{"compound": "Ca3Pt2In3", "space_group": "P-62m", "system": "(10-10) surface, 12.7 Å film", "method": "hybrid DFT (HSE06)", "calculated E_g [eV]": 0.0}
{"compound": "tetragonal cobalt aluminum silicide (Co2AlSi)", "space_group": "P4/mmm", "system": "(110) slab, thickness t = 15.2 Å", "method": "DFT (PBEsol)", "density of states N(E) averaged over approximately E_F ± 0.2 eV [states/eV per atom]": 0.567}
{"compound": "tetragonal Al2SiSe", "space_group": "I-42d", "system": "(110) slab, thickness t = 8.0 Å", "method": "DFT (LDA)", "remark": "doubtful: it includes the strain energy of another functional's geometry", "E_surf [J m-2]": 0.8}
{"compound": "Nb10AgAu", "space_group": "C2/m", "method": "optB88-vdW", "density of states N(E) averaged over approximately E_F ± 0.4 eV [states/eV per atom]": 0.956}
{"compound": "Fr4TlF5", "space_group": "I4", "system": "neutral F vacancy (5-fold site), 40-atom cell", "method": "hybrid DFT (HSE06)", "displacement d_max of the most displaced host atom [angstrom]": 0.242}
{"compound": "rhombohedral lead tin telluride (PbSnTe2)", "space_group": "R3m", "system": "(11-20) slab, thickness t = 6.6 Å", "method": "hybrid DFT (HSE06)", "calculated direct gap E_g,dir [eV]": 1.042}
{"compound": "RhBi2", "space_group": "P21/c", "system": "(010) surface, 10.2 Å film", "method": "hybrid DFT (HSE06)", "density of states N(E) averaged over approximately E_F ± 0.2 eV [states/eV per atom]": 0.334}
{"compound": "YPd2ZnGa2", "space_group": "P-3m1", "system": "(11-20) surface, 4.3 Å film", "method": "hybrid DFT (HSE06)", "remark": "doubtful", "density of states N(E) averaged over approximately E_F ± 0.2 eV [states/eV per atom]": 0.419}
{"compound": "orthorhombic Cd2Zn2S3Se", "space_group": "Amm2", "system": "neutral Se_{S} center (site 1 of 2), 32-atom supercell, referenced to the pure elements", "method": "hybrid DFT (HSE06)", "remark": "doubtful: it includes the strain energy of another functional's geometry", "E_f [eV]": 0.1}
{"compound": "monoclinic Ag2HgGeS3Se", "space_group": "Cm", "system": "(010) slab, thickness t = 15.9 Å", "method": "hybrid DFT (HSE06)", "ionisation energy [eV]": 6.6}
{"compound": "TiNb2Ge2", "space_group": "P4/mbm", "method": "PET-OMAD-S (machine-learned potential)", "formation energy [eV per atom]": -0.6}
{"compound": "GaMoO4F", "space_group": "P4/nmm", "system": "(100) surface, 16.9 Å film", "method": "DFT (PBEsol)", "E_surf [J m-2]": 0.4}
{"compound": "tetragonal Ni-Cu compound Ni5Cu", "space_group": "P4/mmm", "system": "(110) slab, thickness t = 3.5 Å", "method": "hybrid DFT (HSE06)", "remark": "doubtful: the cells may be in different spin or electronic states, so their differences needn't come from the stated change", "net magnetic moment μ [Bohr magnetons per atom]": 0.8}
{"compound": "orthorhombic yttrium cobalt germanide (YCoGe2)", "space_group": "Cmcm", "system": "(001) slab, thickness t = 4.1 Å", "method": "SevenNet-l3i5 (machine-learned potential)", "E_surf [J m-2]": 1.0}
{"compound": "Lu4SnGeTe2", "space_group": "I-4", "method": "DFT (r2SCAN)", "volume [Å³/atom]": 37}
{"compound": "Nb2WSi2", "space_group": "P4/mbm", "system": "(100) surface, 9.8 Å film", "method": "r2SCAN+SOC", "density of states N(E) averaged over approximately E_F ± 0.2 eV [states/eV per atom]": 0.507}
{"compound": "orthorhombic bismuth aluminum oxide (BiAlO3)", "space_group": "Pnma", "method": "SevenNet-l3i5 (machine-learned potential)", "formation energy [eV per atom]": -2.1}
{"compound": "tetragonal lanthanum iridium rhodium antimonide (LaIrRhSb2)", "space_group": "P4/nmm", "system": "neutral V_{Sb} center (5-fold site), 30-atom supercell, referenced to the pure elements", "method": "hybrid DFT (HSE06)", "remark": "doubtful: it includes the strain energy of another functional's geometry", "E_f [eV]": 4.7}
{"compound": "tetragonal Sc-Pt-Pd compound ScPt5Pd2", "space_group": "I4/mmm", "system": "neutral V_{Sc} center, 32-atom supercell, referenced to the pure elements", "method": "DFT (r2SCAN)", "E_f [eV]": 5.2}
{"compound": "chalcopyrite silver indium telluride", "system": "P_{Te} center, substituted fraction x = 1/16", "method": "r2SCAN+SOC", "calculated largest eigenvalue gap in the neighborhood of the Fermi level [eV]": 0.401, "calculated electronic gap between occupied and empty levels [eV]": 0.000, "experiment": "undoped AgInTe2 (I-42d): band gap 0.96 eV"}
{"compound": "cubic CrAsSe", "space_group": "P213", "method": "DFT (r2SCAN)", "maximum site-projected spin moment [Bohr magnetons]": 3.072}
{"compound": "Cs3Rb3Bi2", "space_group": "P3m1", "system": "(11-20) surface, 12.9 Å film", "method": "DFT (PBEsol)", "ionisation energy [eV]": 2.3}
{"compound": "cubic palladium tin sulfide (Pd3Sn2S2)", "space_group": "I213", "system": "neutral V_{Sn} center, periodic cell with 28 atoms", "method": "PBEsol+DMFT", "largest paramagnetic-state d-shell local moment at long times [Bohr magnetons]": 0.026, "maximum equal-time d-shell moment [Bohr magnetons]": 0.780}
{"compound": "ZnMnAsO", "space_group": "P4mm", "method": "r2SCAN+rVV10", "maximum site-projected spin moment [Bohr magnetons]": 3.844}